Computed values

With DFT (PBEsol), we obtain for rock-salt zirconium nitride a density of states N(E) averaged over approximately E_F ± 0.2 eV of 0.324 states/eV per atom, an average v_F of 10.42 10⁵ m/s, a VRH-averaged elastic modulus E of 411.8 GPa, an elastic stiffness constant C12 of 108.2 GPa and an elastic stiffness constant C44 of 126.2 GPa. In experiments on it, the Young's modulus is 510 GPa (fcc), the C12 is 88 GPa (rock salt) and the C44 is 138 GPa (295 K, neutron scattering).
With PET-OMat-S (machine-learned potential), we obtain for Ni5AgSn2 (Amm2, #38) a bulk modulus B_0 of 147 GPa.
With GW (G0W0 from PBE), we obtain for cubic strontium titanate (Pm-3m, #221) (remark: doubtful: the step to a band edge, which was taken from another method's bands, may not hold here) a calculated smallest direct gap of 3.566 eV. Experiment gives SrTiO3 (Pm-3m) a smallest direct gap of 3.77 eV (cubic perovskite, single crystal, 300 K, spectroscopic ellipsometry).
With r2SCAN meta-GGA, we obtain for TmMg (Pm-3m, #221) a largest atomic spin magnetic moment of 1.463 μB.
Calculations on Hf2SnO6 (I4/mmm, #139) (at a pressure of 4 GPa) with r2SCAN meta-GGA yield a m_h* (harmonic average over directions) of 0.867 m_e.
Calculations on cubic double perovskite strontium nickel tungstate with DFT (PBE) yield a net magnetization of 0.20 μ_B/atom.
Calculations on H3Cu2O3Br (R-3m, #166) with SevenNet-l3i5 (machine-learned potential) (remark: without LO-TO splitting) yield a highest phonon wavenumber at q = 0 (without LO–TO splitting) of 3301 cm⁻¹.
Calculations on Ba2TiPbO6 (P4/mmm, #123) with DFT (PBE) (remark: doubtful: it includes the strain energy of another functional's geometry) yield an E_form of -2.36 eV/atom.
Calculations on BaPbZr2O6 (Pmm2, #25) with DFT (PBEsol) yield a lattice parameter along the a axis of 4.160 Å, a lattice parameter b of 8.311 Å, a c lattice constant of 4.196 Å, a crystallographic density D_x of 7.131 g/cm^3, an avg. NN distance r_NN of 2.175 Å and a minimum first-shell coordination distance d_min of O of 2.004 Å.
With DFT (PBEsol), we obtain for IrSi (P213) a longitudinal wave velocity of the polycrystalline aggregate of 5.366 km s⁻¹, a polycrystalline transverse sound velocity of 2.603 km s⁻¹ and a Debye characteristic temperature from elastic data of 368.3 K.
Calculations on AlAsS2Se2 (P-4, #81) (ε_[110] = -1%, uniaxial) with PET-OMat-S+D3(BJ) (machine-learned potential) yield an atomic volume of 26.0 A^3/atom.
Calculations on dicobalt silicide (P63/mmc, #194) with PET-OMat-S (machine-learned potential) yield an E_form of -0.37 eV/atom. Experimentally, Co2Si (Co2Si type, orthorhombic, Pnma) has a formation enthalpy of -27.6 kcal/mol.
Calculations on cubic Ba2BiSbO6 with MACE-MPA-0+D3(BJ) (machine-learned potential) yield an E_form of -2.29 eV/atom.
Calculations on HgMg2S3 (P63mc, #186) with r2SCAN meta-GGA (remark: doubtful: it includes the strain energy of another functional's geometry) yield an E_form of -1.15 eV/atom.
With MACE-MPA-0 (machine-learned potential), we obtain for NbSiC2 (P3m1, #156) a wavenumber of the lowest-lying optical phonon at the Brillouin zone centre (negative if imaginary) of -34.86 cm⁻¹.
With MACE-MPA-0 (machine-learned potential), we obtain for Ca3Ag3PAs2 (P-6) a G_VRH of 36.38 GPa, a VRH-averaged elastic modulus E of 91.32 GPa, an elastic stiffness constant C11 of 110.5 GPa, an elastic stiffness constant C12 of 36.83 GPa, an elastic stiffness constant C13 of 38.98 GPa and an elastic stiffness constant C33 of 108.8 GPa.